DFT results

r2SCAN gives Cu₄Au₅Zn (space group P4/mmm) an average volume per atom of 14.7 Å³/atom.

r2SCAN predicts that SrMg₂MnN₄ (space group Pmn2₁) has an average volume per atom of 13.6 Å³/atom.

r2SCAN+rVV10 gives C₉H₁₁BrN₂O₄ (space group P2₁) an average volume per atom of 10.1 Å³/atom.

r2SCAN gives SrMgAuGa2 (space group Imm2) an average volume per atom of 22.1 Å³/atom.

r2SCAN gives Sc₂Cu₂In (space group P4₂/mnm) an average volume per atom of 17.8 Å³/atom.

r2SCAN+rVV10 gives CsAl(NH₂)₄ (space group P4/n) an average volume per atom of 10.2 Å³/atom. When it is measured, the volume is 10.94 Å³/atom (diffraction).

r2SCAN gives Zr₃Co₈Ir (space group R3m) an average volume per atom of 13.5 Å³/atom.

r2SCAN predicts that CaNi₂In (space group Pmma) has an average volume per atom of 17.9 Å³/atom.

r2SCAN+rVV10 gives Na₂PuHf₂Se₆ (space group C2/m) an average volume per atom of 25.3 Å³/atom.

r2SCAN gives CaGaB₃O₇ (space group Cmme) an average volume per atom of 8.8 Å³/atom.

r2SCAN gives LiHfNiGa (space group F4̄3m) an average volume per atom of 13.7 Å³/atom.

r2SCAN gives SmPd₂Ge₂ (space group I4/mmm) an average volume per atom of 18.6 Å³/atom.

r2SCAN gives EuAg₃P₂S₈ (space group C2/c) an average volume per atom of 22.7 Å³/atom.

r2SCAN gives PrAsS (space group Pnma) an average volume per atom of 23.3 Å³/atom.

r2SCAN+rVV10 gives Ce₆SbS₁₂ (space group R3̄) an average volume per atom of 25.6 Å³/atom.

r2SCAN predicts that Y₂Cu₃AuGa₄ (space group P4̄m2) has an average volume per atom of 17.4 Å³/atom.

r2SCAN+U+rVV10 gives VO(SO₄)·5H₂O (space group Pmn2₁) an average volume per atom of 9.0 Å³/atom. In experiments on it, the volume is 9.50 Å³/atom (diffraction).

r2SCAN+rVV10 predicts that C6H13FO5 (space group P21) has an average volume per atom of 7.5 Å³/atom. When it is measured, the volume is 7.88 Å³/atom (150 K, diffraction).

r2SCAN+rVV10 gives SrSn₃S₄ (space group Pm) an average volume per atom of 24.9 Å³/atom.

r2SCAN gives SrCu₅Al₇ (space group Imm2) an average volume per atom of 15.2 Å³/atom.

r2SCAN+rVV10 gives Rb₃Sc₃ZrSe₈ (space group R3̄m) an average volume per atom of 28.4 Å³/atom.

r2SCAN+rVV10 predicts that FrNa₂PS₄ (space group I4̄2m) has an average volume per atom of 27.4 Å³/atom.

r2SCAN predicts that Y₇RhS₅ (space group Cmcm) has an average volume per atom of 22.5 Å³/atom.

r2SCAN+rVV10 gives K₃CaCe₂S₆ (space group C2/m) an average volume per atom of 26.9 Å³/atom.